Calculated properties

Crystal  Space group  Case  Method  Remark  Result  experimental value
Co-Ir compound Co7Ir  P4/mmm, #123  -  r2SCAN  doubtful: it relaxed to a cell whose proportions differ from the given one's by over 8%  V/N 11.6 A^3/atom  -
V-Au compound VAu2  Immm, #71  -  optB88-vdW  not the ground state  computed band-gap energy 0.00 eV  -
Fe-Co-Ni compound FeCo2Ni  I-4m2, #119  -  PBEsol  -  net spin moment 1.58 μB per atom  -
Ca6Cr2O (calcium chromium oxide)  Fm-3m, #225  -  HSE06  not the ground state  computed band-gap energy 0.00 eV  -
PbCd2SnS4 (lead cadmium tin sulfide)  Pmmm, #47  -  mBEEF  -  formation energy from the elements -0.46 eV atom⁻¹  -
cubic antiperovskite Ca3GeO  -  at 1 GPa  WC  -  V/N 20.1 A^3/atom  Ca3GeO (Pm-3m) at ambient pressure: volume = 21.14 Å³/atom (diffraction)
Zr3Ti3CoSeS  P-6  -  HSE06  -  second-order elastic constant C33 254.8 GPa; second-order elastic constant C44 110.2 GPa; isotropic Poisson ratio (VRH) 0.253; polycrystalline P-wave velocity 6.381 km s⁻¹; polycrystalline transverse sound velocity 3.669 km s⁻¹; Debye temperature from elastic constants 476.6 K  -
ZrTaSe2Te2  P-3m1, #164  -  rVV10  -  lowest zone-center optical phonon frequency (negative if imaginary) 25.08 cm⁻¹  -
La-Cu-Zn-Sn compound La2Cu3ZnSn4  P-4m2, #115  -0.75% biaxial strain in the (001) plane  r2SCAN  -  unit cell dimension a 4.474 Å; lattice parameter c 10.84 Å; D_calc 7.717 g/cm3; average nearest-neighbor distance 2.756 Å; minimum first-shell coordination distance d_min of Cu 2.536 Å; largest Cu–ligand distance in the first coordination shell 2.667 Å  -
AgAlSeSO8  C2/m, #12  C2/m order with 100% unlike pairs  r2SCAN  -  energy relative to the ordered Cm structure -3.072 meV per atom  -
W-Ni-Al compound WNi4Al3  I4/mmm, #139  +2% uniaxial strain along [001], other dimensions held  r2SCAN  -  average nearest-neighbor distance 2.522 Å; minimum first-shell coordination distance d_min of Al 2.509 Å; largest Al–ligand distance in the first coordination shell 2.958 Å  -
Sr2CrNbO6  C2/m  spins alternating (110) planes  PBEsol  -  net spin moment 0.00 μB per atom  -
LaZnSi2 (lanthanum zinc silicide)  P21/m, #11  -0.75% uniaxial strain along [100]  BEEF-vdW  -  V/N 20.1 A^3/atom  -
C2H4N4  P21/c  -  HSE06+D3(BJ)  -  conduction-band effective mass 0.94 m_0  -
ErCoC  P42/mmc  +1.6% uniaxial strain along [100]  HSE06  -  electronic density of states near the Fermi level (within about 0.2 eV) 0.206 states/eV per atom; spin polarisation near the Fermi level 27.87 %; maximum local spin moment 2.973 Bohr magnetons  -
CoAsO4  Pnc2, #30  -  RPA@r2SCAN  -  formation energy from the elements -1.28 eV atom⁻¹  -